NbMn [Cmmm] / GGA-PBE / magnetic moment 0.4 μB per atom
monoclinic Ni$_2$PdPt [C2/m], +1% uniaxial strain along [100] / BLYP / magnetic moment 0.5 μB per atom
cubic Gd$_{12}$Mn$_6$Sn [Im-3] / PBE+U / magnetic moment 4.1 μB per atom
Li2TaOsO6 [R3], +2.4% biaxial strain in the (0001) plane, other dimensions held / DFT-LDA / magnetic moment 0.1 μB per atom
orthorhombic Co$_5$Pd [Amm2], +1.5% biaxial strain in the (001) plane / AM05 / magnetic moment 1.5 μB per atom
monoclinic Co$_3$GePtSi [Pm] / revPBE / magnetic moment 0.3 μB per atom
monoclinic Bi$_6$Fe$_2$O$_{18}$Ti$_3$ [Cm] / r²SCAN / magnetic moment 0.0 μB per atom
orthorhombic CrH$_2$Sc [Pmmm], +2% uniaxial strain along [001], other dimensions held / GGA-PBEsol / magnetic moment 0.5 μB per atom
rhombohedral Cr$_3$FeO$_6$ [R3], -1% biaxial strain in the (0001) plane / GGA-PBE / magnetic moment 0.2 μB per atom
rhombohedral C$_2$CdMnO$_6$ [R-3] / optB88-vdW+U / magnetic moment 0.5 μB per atom
cubic CoMn [Pm-3m], -3% biaxial strain in the (111) plane / SCAN / magnetic moment 2.1 μB per atom
monoclinic Cr$_4$F$_2$O$_9$Pb$_2$ [C2/m] / r²SCAN / magnetic moment 0.5 μB per atom
TaCo [P-6m2] / GGA-PBEsol / magnetic moment 0.4 μB per atom
monoclinic CoFe$_2$MnNi$_8$ [C2/m], +2% uniaxial strain along [100] / GGA-PBE / magnetic moment 1.3 μB per atom
tetragonal Bi$_4$Ca$_2$HfMn [P-4m2] / RPBE / magnetic moment 0.4 μB per atom
cubic AlCGd$_3$ [Pm-3m], +1% biaxial strain in the (001) plane, other dimensions held / revPBE / magnetic moment 4.3 μB per atom
trigonal AlCo$_2$ [P-3m1] / GGA-PBEsol / magnetic moment 0.7 μB per atom
orthorhombic HfO$_8$V$_3$ [Pmmm] / r²SCAN / magnetic moment 0.2 μB per atom
monoclinic CaMnTe$_2$ [C2/m] / revPBE / magnetic moment 0.0 μB per atom
cubic Ag$_3$CdNiSe$_4$ [P-43m], +1% uniaxial strain along [001] / DFT-LDA / magnetic moment 0.0 μB per atom
cubic CoF$_6$K$_2$Ni [Fm-3m] / r²SCAN / magnetic moment 0.1 μB per atom
tetragonal Ca$_2$MnNiO$_6$ [P4/mmm] / GGA-PBEsol / magnetic moment 0.3 μB per atom
L12 FeNi$_3$, +0.5% uniaxial strain along [111] / GGA-PBE / magnetic moment 1.2 μB per atom [experiment: unstrained FeNi3 (Cu3Au type, Pm-3m): saturation moment per atom 1.2 μB (ordered, approximate)]
cubic Cu$_3$LuMn$_4$O$_{12}$ [Im-3] / r²SCAN / magnetic moment 0.8 μB per atom
cubic Mn$_4$Ni$_3$Pd [Im-3m], on the lattice of Mn4Zn3Pd / DFT-LDA / magnetic moment 0.0 μB per atom
Sr3MnSi5O14 [P321] / r²SCAN / magnetic moment 0.2 μB per atom
trigonal CoCuPd [P-3m1], +1.5% biaxial strain in the (0001) plane / WC / magnetic moment 0.7 μB per atom
tetragonal Co$_2$Fe$_2$NiPt [P4/mmm] / AM05 / magnetic moment 1.7 μB per atom
FeGaO2Cl2, sheet / HSEsol (remark: not the ground state) / magnetic moment 0.8 μB per atom
monoclinic Cl$_2$FeH$_4$O$_2$ [C2/m] / GGA-PBE / magnetic moment 0.4 μB per atom [experiment: saturation moment per atom 0.4722 μB (in a saturating field, 4 K, static-field magnetization)]
trigonal Co$_{21}$Mn$_2$Ti$_5$ [P-3m1] / GGA-PBE / magnetic moment 0.6 μB per atom
IrCo [R-3m] / LAK / magnetic moment 0.0 μB per atom